compound  space group  functional  result  experiment
CH3KN2O  Pbca  r²SCAN+rVV10  band-gap shift per unit pressure 145 meV/GPa; computed band gap volume deformation potential -3.62 eV; computed rate of change of the minimum vertical gap with the natural logarithm of volume -3.62 eV; bulk modulus −V(∂P/∂V) 24.9 GPa  -
BiCuO2  C2/m  r²SCAN  band-gap shift per unit pressure -27.7 meV/GPa; computed band gap volume deformation potential 1.39 eV; computed rate of change of the minimum vertical gap with the natural logarithm of volume 0.35 eV; bulk modulus −V(∂P/∂V) 50.2 GPa  -
strontium lanthanum vanadium oxide (Sr2LaV3O9)  C2/m, #12  r²SCAN+U  band-gap shift per unit pressure -17.8 meV/GPa; computed band gap volume deformation potential 3.30 eV; computed rate of change of the minimum vertical gap with the natural logarithm of volume 2.97 eV; relative change in magnetic moment per unit volumetric strain, (dM/M)/(dV/V) 0.37; bulk modulus −V(∂P/∂V) 185 GPa  -
Ag2GeS2Se2Sr  C2, #5  r²SCAN  band-gap shift per unit pressure -36.1 meV/GPa; computed band gap volume deformation potential 1.36 eV; computed rate of change of the minimum vertical gap with the natural logarithm of volume 2.27 eV; bulk modulus −V(∂P/∂V) 37.8 GPa  -
Y2BiRuO8  Cmmm  r²SCAN  band-gap shift per unit pressure -0.7 meV/GPa; computed band gap volume deformation potential 0.11 eV; computed rate of change of the minimum vertical gap with the natural logarithm of volume 0.15 eV; relative change in magnetic moment per unit volumetric strain, (dM/M)/(dV/V) 0.79; bulk modulus −V(∂P/∂V) 154 GPa  -
ordered Ba0.5Sr0.5F2  P4/mmm, #123  r²SCAN  band-gap shift per unit pressure 43.7 meV/GPa; computed band gap volume deformation potential -2.92 eV; computed rate of change of the minimum vertical gap with the natural logarithm of volume -3.79 eV; bulk modulus −V(∂P/∂V) 66.8 GPa  -
Sr5In2P6  Pbam  r²SCAN+rVV10  band-gap shift per unit pressure 10.6 meV/GPa; computed band gap volume deformation potential -0.56 eV; computed rate of change of the minimum vertical gap with the natural logarithm of volume -0.56 eV; bulk modulus −V(∂P/∂V) 53.2 GPa  -
strontium yttrium gold selenide (SrYAuSe3)  Cmcm, #63  r²SCAN+rVV10  band-gap shift per unit pressure 9.5 meV/GPa; computed band gap volume deformation potential -0.52 eV; computed rate of change of the minimum vertical gap with the natural logarithm of volume -0.52 eV; bulk modulus −V(∂P/∂V) 55.0 GPa  -
As2Ba2Se5  P21, #4  r²SCAN+rVV10  band-gap shift per unit pressure -66.1 meV/GPa; computed band gap volume deformation potential 1.96 eV; computed rate of change of the minimum vertical gap with the natural logarithm of volume 1.63 eV; bulk modulus −V(∂P/∂V) 29.7 GPa  -
strontium gallium nitride (Sr6GaN5)  P63/mcm, #193  r²SCAN  band-gap shift per unit pressure -23.4 meV/GPa; computed band gap volume deformation potential 1.56 eV; computed rate of change of the minimum vertical gap with the natural logarithm of volume 1.56 eV; bulk modulus −V(∂P/∂V) 66.7 GPa  -
indium niobium oxide (InNbO4)  Cmmm, #65  r²SCAN  band-gap shift per unit pressure 13.8 meV/GPa; computed band gap volume deformation potential -2.54 eV; computed rate of change of the minimum vertical gap with the natural logarithm of volume -2.54 eV; bulk modulus −V(∂P/∂V) 184 GPa  InNbO4 (P2/c): bulk modulus = 179 GPa (powder, synchrotron X-ray diffraction under pressure)
BaF6S  C2, #5  r²SCAN  band-gap shift per unit pressure 1.4 meV/GPa; computed band gap volume deformation potential -0.04 eV; computed rate of change of the minimum vertical gap with the natural logarithm of volume -0.17 eV; bulk modulus −V(∂P/∂V) 28.5 GPa  -